DFT results

Compound	Space group	Case	Functional	Result	experimental value
monoclinic Sc3S4 (scandium sulfide)	C2/m	-	DFT-r2SCAN	least plasma energy over polarisations 2.83 eV; ratio of the second-greatest to the greatest of the three principal plasma energies 0.83; share of sunlight that a flat surface absorbs 68 %; plasmonic quality −ε1/ε2 at 1064 nm 1.03; reflectance at 1064 nm 62 %; contrast of the reflectance between polarisations at 1064 nm 19 points	-
tetragonal CuInTe2 (copper indium telluride)	I-42d	-	r²SCAN+rVV10	lattice thermal conductivity in its best direction at 300 K by the Boltzmann equation in r2SCAN 8.18 W/(m K)	-
tetragonal La2AlO4 (lanthanum aluminum oxide)	I4/mmm	(102) face	DFT-r2SCAN	surface energy 1.2 J/m2	-
rhombohedral Hf2ZrN4 (hafnium zirconium nitride)	R-3m	-	DFT-HSE06	net moment 0.0 μB/atom	-
TaNbN2	P-6m2	(10-11) surface	DFT-r2SCAN	surface energy 3.0 J/m2	-
rhombohedral Hf2Ru4SnGe (hafnium ruthenium tin germanide)	R-3m	-	DFT-HSE06	computed band gap 0.4 eV	-
hexagonal Ba2PtIn2As3 (barium platinum indium arsenide)	P-6m2	(10-12) face	r²SCAN+rVV10	surface energy 0.9 J/m2	-
orthorhombic ScHf2N3 (scandium hafnium nitride)	Immm	-	DFT-r2SCAN	phonon-limited resistivity at 300 K along the best direction in r2SCAN 11.11 μΩ cm; ratio of the highest to the lowest resistivity by direction in r2SCAN 1.25; phonon-limited resistivity at 77 K by Ziman's formula in r2SCAN 1.08 μΩ cm; rise of the phonon-limited resistivity with temperature at 300 K in r2SCAN 0.450 % per K; Drude lifetime of the electrons at 300 K in r2SCAN 7.5 fs; plasma energy in r2SCAN 7.42 eV	-
delta-NiIn	Pm-3m	(211) surface, no spin	DFT-r2SCAN	surface energy 1.1 J/m2	-
orthorhombic CsPtTe (cesium platinum telluride)	Pnma	-	DFT-r2SCAN	net moment 0.0 μB/atom	-
triclinic NSO4F	P1	-	a learned potential, harmonic, on a structure that the potential relaxed and DFT didn't	lowest optical phonon at Γ (negative if imaginary) by a learned potential 69 cm⁻¹; highest phonon at Γ without the LO shift by a learned potential 2331 cm⁻¹; lowest phonon among the waves that double the cell (negative if imaginary) by a learned potential 23 cm⁻¹; top of the phonon spectrum by a learned potential 2340 cm⁻¹	-
rhombohedral BaNb2O6 (barium niobium oxide)	R3m	-	DFT-r2SCAN	energy of formation -3.0 eV/atom	-
YMg2	I4/mmm	-	DFT-r2SCAN	volume 26 Å³/atom	YMg2 (P63/mmc): volume = 25.47 Å³/atom (diffraction)
Rb2Ba2Mg7Ga4F24	Fd-3m	(110) surface	DFT-r2SCAN	surface energy 0.6 J/m2	-
Cs2TlAs7	P212121	(110) surface	r²SCAN+rVV10	surface energy 0.2 J/m2	-
tetragonal intermetallic Mg3Ta5Au4	P4/mmm	spin-orbit: if heavy	the Boltzmann equation for a metal (r²SCAN, scaled by Ziman's formula, with PBEsol's spin-orbit correction)	phonon-limited resistivity at 77 K by Ziman's formula in r2SCAN, with any correction for spin-orbit coupling 8.65 μΩ cm	-
Li2SnMoO6	R3	-	r²SCAN+U	energy of formation -2.1 eV/atom	-
monoclinic TeS4O14	P2_1/c	-	r²SCAN+rVV10	net moment 0.0 μB/atom	-
spinel ZnIn2O4	-	-	DFT-HSE06	computed band gap 3.0 eV	-
PbFCl-type YOCl	-	-	DFT-HSE06	computed band gap 6.5 eV	-
hexagonal Ga2MoS2 (gallium molybdenum sulfide)	P6_3/mmc	-	vdW-DF-cx	energy of formation -0.5 eV/atom	-
rhombohedral Na2TaWO6 (sodium tantalum tungsten oxide)	R-3	-	DFT-PBEsol	resistivity at 300 K of a square wire 8 nm wide 36.1 μΩ cm	-
hexagonal intermetallic Pa3Tc2RhSn3	P-6	-	DFT-r2SCAN	volume 21 Å³/atom	-
trigonal Zr2CI2	P3m1	-	r²SCAN+D4	volume 23 Å³/atom	-